Computed values

We ran HSE06@PBE on Zn6SSe2Te3 (#6) (-1.5% biaxial strain in the (001) plane) and found that its calculated smallest direct gap is 1.852 eV.
We ran WC on SrO (P63/mmc) and found that its onset of strong absorption (10 per μm) is 3.742 eV, its reflectance at 589 nm is 12.83 %, its refractive index at 589 nm is 2.116, its extinction coefficient at 589 nm is 0.000, its refractive index at 193 nm is 2.014 and its extinction coefficient at 193 nm is 0.511. Measurements on SrO (rock-salt, Fm-3m) find a refractive index of 1.87 (at 589 nm).
When InAgAu4 (#65) is calculated with PET-MAD-S 1.6 (machine-learned potential), the volume is 18.5 Å³/atom.
We ran MACE-MPA-0 (machine-learned potential) on CoTa4 (#87) and found that its elastic constant C44 is 44.53 GPa, its Poisson's ratio (Hill average) is 0.395, its longitudinal speed of sound in a polycrystal is 4.071 km/s, its transverse speed of sound in a polycrystal is 1.698 km/s and its elastic Debye temperature is 224.2 K.
When AlScAgLiS4 (#82) is calculated with LDA, the volume is 20.6 Å³/atom.
We ran r2SCAN on AuAg8 (I4/mmm) and found that its volume is 17.3 Å³/atom.
We ran r2SCAN on WBa2O5 (#62) (+1.5% shear strain between [001] and [100]) (remark: doubtful) and found that its hole mass (harmonic mean over directions) is 5.424 m_e.
We ran PBEsol on CrKF6 (#148) (spins parallel) and found that its lattice constant a is 7.406 Å, its lattice constant c is 7.228 Å, its density is 2.975 g/cm³ and its mean distance to the nearest neighbour is 1.905 Å.
We ran EAM (force field) on PtCo4Fe5 (#123) (+2.4% uniaxial strain along [001]) (remark: doubtful: it relaxed to a cell whose proportions differ from the given one's by over 8%) and found that its energy relative to the unstrained cell is 1.736 meV/atom and its uniaxial stress, positive in tension is 1.990 GPa.
We ran LDA on TiSiSe (#129) (on the lattice of ZrSiSe) and found that its calculated band gap is 0.00 eV.
When AlGaNi2CoFeTi2 (#25) is calculated with PBEsol+DMFT, the calculated band gap is 0.00 eV.
We ran mTASK on CrBaO4 (#88) (at 10 GPa) and found that its calculated smallest direct gap is 3.465 eV. Experimentally, CrBaO4 (Pnma) at ambient pressure has a band gap of 2.63 eV (powder, UV-visible diffuse reflectance).